DFT results

DFT (r2SCAN) run on Ni2Ti4C3 (P-3m1) finished: K_0 = 192 GPa
r2SCAN+rVV10 run on Y2SeS2 (Ibca) finished: K_0 = 66 GPa
DFT (r2SCAN) run on α-V2O5 (Pmmn) finished: K_0 = 65 GPa [expt.: bulk modulus 50 GPa]
r2SCAN+rVV10 run on Mg18GeSe6S13 (P1) finished: K_0 = 76 GPa
DFT (r2SCAN) run on Ga4Ni2Co3Ge2 (Immm) finished: K_0 = 154 GPa
DFT (r2SCAN) run on TaCrO4 (P2/c) finished: K_0 = 225 GPa [expt.: TaCrO4 (alloy, P42/mnm): bulk modulus 181 GPa]
DFT (r2SCAN) run on Tl2BiO4B (P-1) finished: K_0 = 17 GPa
r2SCAN+rVV10 run on AlZnSbTe (Pca21) finished: K_0 = 53 GPa
r2SCAN+rVV10 run on Sc6Cs2S9 (P-31m) finished: K_0 = 54 GPa
DFT (r2SCAN) run on Sn2NaF9 (P-3c1) finished: K_0 = 18 GPa
DFT (r2SCAN) run on Zn3Ni4Ge (Im-3m) finished: K_0 = 174 GPa
r2SCAN+rVV10 run on Tm5RbS8 (C2/m) finished: K_0 = 47 GPa
DFT (r2SCAN) run on PbBe2P2O8 (P21/c) finished: K_0 = 76 GPa
DFT (r2SCAN) run on alpha-quartz-type BAsO4 finished: K_0 = 87 GPa [expt.: BAsO4 (I-4): bulk modulus 49 GPa (powder, high-pressure X-ray diffraction)]
DFT (r2SCAN) run on Be2Pt3La (P6/mmm) finished: K_0 = 165 GPa
r2SCAN+rVV10 run on Re2TlO8 (P-1) finished: K_0 = 16 GPa